Simulation summary

Formula & Space group & Functional & Elastic stiffness c44 [GPa] & ν$_{H}$ & Polycrystalline P-wave velocity [km/s] & Shear sound speed (polycrystalline) [km/s] & Debye characteristic temperature from elastic data [K] & observed \\
\hline
indium molybdenum oxide In$_{2}$MoO$_{6}$ & P4$_{2}$/mnm & CHGNet 0.3.0 (machine-learned potential) & 36.83 & 0.355 & 5.545 & 2.625 & 375.7 & - \\
bcc tungsten & - & DFT-PBE & 142.1 & 0.292 & 5.144 & 2.790 & 366.8 & C44 = 160.7 GPa (single crystal, 300 K, adiabatic), Poisson's ratio = 0.28 (bcc), longitudinal speed of sound = 5.233 km/s (298 K), transverse speed of sound = 2870 m/s (bcc), Debye temperature = 310 K (3-layer polytype, calorimetric, fitted where Cm = half of 3R) \\